First-principles data

Formula	Symmetry	System	Method	Computed band gap [eV]	experiment
Mo2TiS3Se3	Cm	-	HSE06+D3	0.7	-
(100)-oriented Pt8Fe surface	I4/mmm	film thickness 8.3 Å	HSE	0.0	-
(11-20)-oriented ScYRb2S4 surface	P-3m1	film thickness 3.9 Å	r²SCAN+D3(BJ)-ATM	3.2	-
NiIrSe4	C2/m	2D form, 1 monolayer	rVV10	0.0	-
(110)-oriented CuHf3C surface	Cmcm	film thickness 12.6 Å	HSE	0.0	-
CuHfSc	P4/nmm	-	GGA-PBEsol	0.0	-
AuMgBaSiGe	C2221	-	HSE	0.0	-
(001)-oriented In6Ti5Hf surface	Immm	film thickness 6.3 Å	GGA-PBEsol	0.0	-
(101)-oriented Al3Ni2Rh surface	P4/mmm	film thickness 13.8 Å	HISS	0.0	-
(010)-oriented AgAu3Sr2 surface	Cm	film thickness 7.1 Å	HSE	0.0	-
MoP2	Cmc21	(100) surface, 9.4 Å film	HSE	0.0	bulk MoP2 (orthorhombic Cmc21): band gap 0 eV (metallic, no gap)
MoTa	-	slab cut parallel to the (001) plane, ≈11-Å-thick layer, film plane {110} in the underlying cubic frame, outermost Ta exchanged for W	DFT-LDA	0.0	-
LaCuIrGe2	I-4m2	(100) surface, 4.2 Å film	r²SCAN	0.0	-
(110)-oriented MoV3 surface	Cmcm	film thickness 4.9 Å	HSE	0.0	-
Mg2RuGa	P63/mmc	(10-10) surface, 3.7 Å film	GGA-PBEsol	0.0	-
(100)-oriented GaCu2Y2 surface	Immm	film thickness 8.2 Å	HSE	0.0	-